DFT results

We ran PBEsol on a neutral Sb vacancy in Al3SbAs2 (P3m1) (24-atom cell) (remark: doubtful: the moment doesn't fit the electron count, so bands are partly filled on this k-mesh) and found that its net spin magnetic moment per cell is 0.778 μ_B and its largest on-site spin moment is 0.063 μ_B.
We ran r2SCAN+SOC on Ga substituting for In in Y3InN4 (I4/mmm) (1 in 4) (remark: doubtful: it includes the strain energy of another functional's geometry) and found that its ΔE_sub is 0.37 eV.
When the (111) surface of Au3Zn (Pm-3m) (7.0 Å film) is calculated with PBE, the theoretical energy band gap is 0.00 eV.
We ran LAK on the Pb3S2Se (11-20) surface (P-3m1, #164) (8.4 Å thick layer) and found that its electron affinity χ is 3.10 eV.
We ran vdW-DF2 on the point defect V_In^{0} (site 2 of 4) in In4TeSe2S (P3m1, #156) (32-atom supercell) (remark: doubtful: the moment doesn't fit the electron count, so bands are partly filled on this k-mesh) and found that its net spin magnetic moment per cell is 0.555 μ_B and its largest on-site spin moment is 0.064 μ_B.
When the NiW (110) surface (P4/mmm, #123) (9.4 Å thick layer) is calculated with r²SCAN, the E_vac − EF is 4.39 eV.
We ran PBE on the FeAl (110) surface (Pm-3m, #221) (6.1 Å thick layer) and found that its net spin moment is 0.81 μB/atom.
We ran PBE on Mg6Al3BS12 (Pm, #6) and found that its average distance between B and its 3 nearest neighbours is 1.844 angstrom and its average distance between Al and its 3 nearest neighbours is 2.239 angstrom.
When Ta2Nb3CN4 (I4/mmm) is calculated with PET-OMat-S (machine-learned potential), the elastic stiffness c44 is 76.80 GPa.
We ran PBEsol on the HfPtSi2 (010) surface (Pmc21, #26) (20.4 Å thick layer) and found that its E_vac − EF is 3.48 eV.
When the zinc-blende AlP (110) surface (F-43m, #216) (7.7 Å thick layer) is calculated with PET-MAD-S 1.6 (machine-learned potential), the surface energy γ is 0.98 J/m2.
When diaspore (HAlO2) (Pnma) is calculated with PBE, the length of lattice vector a is 9.528 angstrom, the lattice constant b is 2.877 angstrom, the cell length c is 4.433 angstrom, the density is 3.279 g/cm^3, the mean distance to the closest neighbouring atom is 1.387 angstrom and the minimum interatomic distance is 1.023 angstrom. As measured, it has a = 9.421, b = 2.845, c = 4.401 Å (diffraction, on the paper's own axes) and a density of 3.4 g/cm³ (diaspore).
We ran PET-OMat-S (machine-learned potential) on LiAg (R-3m, #166) and found that its atomic volume is 16.1 A^3/atom. Experimentally, LiAg (Pm-3m) has a volume of 15.90 Å³/atom (diffraction).
We ran PBE+D3(BJ) on Na6ZnSn2 (C2/m, #12) and found that its average DOS within approximately ±0.2 eV of the Fermi level is 0.129 states/eV per atom.
We ran PBE+D3(BJ) on In2Ga2Se3Te (P3m1, #156) and found that its length of lattice vector a is 3.975 angstrom and its cell length c is 16.67 angstrom.
When the PdP2 (001) surface (C2/c, #15) (9.9 Å thick layer) is calculated with HSE06, the E_vac − EF is 5.33 eV.
When Ni2AsBi (P-6m2) is calculated with r²SCAN, the length of lattice vector a is 3.813 angstrom, the cell length c is 5.312 angstrom, the density is 9.965 g/cm^3, the mean distance to the closest neighbouring atom is 2.480 angstrom and the minimum interatomic distance is 2.387 angstrom.
We ran r²SCAN on the point defect O_N (next to 2 Nb and 4 Ta) in Ta2NbN3 (Amm2, #38) (1 in every 15 substituted) and found that its length of lattice vector a is 2.890 angstrom, its lattice constant b is 2.944 angstrom, its cell length c is 15.30 angstrom, its mean distance between the dopant and its 6 nearest neighbours is 2.257 angstrom and its change in cell volume per atom is 0.131 %.
We ran LDA on RuCuAl2 (P4/mmm, #123) and found that its average DOS within approximately ±0.2 eV of the Fermi level is 0.296 states/eV per atom and its mean Fermi velocity ⟨vF⟩ is 6.699 10⁵ m/s.
When the WTiIr2O8 (001) surface (Immm, #71) (9.8 Å thick layer) is calculated with PBE, the average DOS within approximately ±0.2 eV of the Fermi level is 0.334 states/eV per atom.
When the point defect V_Ti^{0} (site 3 of 4) in ZrTi7N4 (Amm2, #38) (pure-element reservoirs, 24-atom supercell) is calculated with r²SCAN, the defect formation enthalpy ΔHf is 3.89 eV.
When SnSe2 (Fdd2, #43) is calculated with LDA, the directionally averaged hole effective mass (harmonic mean) is 0.285 m_0.
When the point defect V_Ga^{0} (site 2 of 2) in GaBSb2 (P3m1, #156) (32-atom supercell) is calculated with revTPSS, the average DOS within approximately ±0.4 eV of the Fermi level is 0.156 states/eV per atom.
When TiNiS2 (Imm2) is calculated with MACE-MPA-0 (machine-learned potential), the formation energy per atom is -0.95 eV atom⁻¹.
We ran LDA on BiSbSe2Te (R3m, #160) and found that its theoretical smallest direct gap is 0.256 eV. Experimentally, BiSbSe2Te (tetradymite solid solution, R-3m) has a band gap of 0.3 eV (77 K, scanning tunneling spectroscopy).
We ran HSE06@PBE on the BNbO4 (110) surface (I41/amd, #141) (6.7 Å thick layer) and found that its ionization potential is 9.09 eV.
We ran LDA on VB (Fm-3m) and found that its length of lattice vector a is 4.209 angstrom, its density is 5.502 g/cm^3, its mean distance to the closest neighbouring atom is 2.104 angstrom and its average distance between V and its 6 nearest neighbours is 2.104 angstrom. Measurements on VB (Cmcm) find a density of 5.62 g/cm³ (X-ray density).
When the point defect V_Mg^{0} (6-fold site) in MgZn (P63/mmc, #194) (36-atom host supercell, Zn-rich regime) is calculated with PBEsol, the defect formation enthalpy ΔHf is 0.26 eV.
We ran PBE on ScTa2NbRe2 (Cm) and found that its average DOS within approximately ±0.4 eV of the Fermi level is 0.507 states/eV per atom and its energy relative to the composition-weighted average of ScNb3Re2 and ScTa3Re2 in their Cm forms is 7.040 meV per atom.
We ran r2SCAN+SOC on the YAl2Si2 (11-20) surface (P-3m1, #164) (8.4 Å thick layer) (remark: doubtful) and found that its DOS at EF is 0.575 states/eV per atom.
When the AuCu3Sn4 (10-10) surface (P-3m1, #164) (3.6 Å thick layer) is calculated with PBEsol (remark: doubtful), the average DOS within approximately ±0.2 eV of the Fermi level is 0.445 states/eV per atom.
When CsRbMg2Cl6 (P-6m2) is calculated with HSE06, the theoretical energy band gap is 6.34 eV.